Computed values

| Crystal | Space group | Case | Method | Remark | Result | experiment |
|---|---|---|---|---|---|---|
| strontium indate | No. 40 | +1.5% biaxial strain in the (001) plane | GGA-PBEsol | - | theoretical smallest direct gap 1.346 eV | unstrained SrIn2O4 (orthorhombic, Pnma): band gap 3.67 eV (powder, diffuse reflectance) |
| MgAg2SnSe4 | I-42m | -1.5% biaxial strain in the (110) plane | PET-OMAD-S (machine-learned potential) | - | volume 26 Å³ per atom | - |
| CH3N3O2S | No. 2 | +3% uniaxial strain along [001], other dimensions held | r2SCAN+D3(BJ) | doubtful | hole mass (harmonic mean over directions) 5.045 m_e | - |
| ZnAl2Te4 | P-42m | - | PET-OMAD-S (machine-learned potential) | - | volume 30 Å³ per atom | - |
| arsenic selenide | - | nanosheet, +2.4% biaxial strain in its plane | GGA-PBEsol | - | lowest optical phonon at the zone centre (negative if imaginary) 48.06 cm⁻¹ | - |
| Al4CoCu2 | No. 12 | - | MS0 | - | density of states within about 0.2 eV of the Fermi level 0.409 states/eV per atom | - |
| S6Ti2W | No. 187 | - | r2SCAN+D3(BJ) | - | energy of formation -1.2 eV per atom | - |
| O8Si3Sn | No. 5 | +4.5% biaxial strain in the (001) plane, other dimensions held | GGA-PBEsol | doubtful: the cells may differ in a second way, such as a distortion that only some of them made, so their differences needn't come from the stated change | static permittivity 4 | - |
| chalcopyrite cadmium tin arsenide | - | +0.75% biaxial strain in the (110) plane | GGA-PBEsol | - | reflectance at 589 nm 38.13 %; refractive index at 589 nm 3.337; extinction coefficient at 589 nm 1.663; refractive index at 193 nm 1.028; extinction coefficient at 193 nm 2.283 | unstrained CdSnAs2 (I-42d): refractive index 3.7 (experimental value quoted from a compilation) |
| WVS2Te2 | P-6m2 | spins alternating (0001) planes | rev-vdW-DF2 | - | volume 21 Å³ per atom | - |
| BaIrO6Sn | No. 149 | - | GGA-PBEsol | - | energy of formation -1.6 eV per atom | - |
| Mn5Ti3V4Zr4 | No. 107 | - | GGA-PBEsol | - | net moment 0.0 μB per atom | - |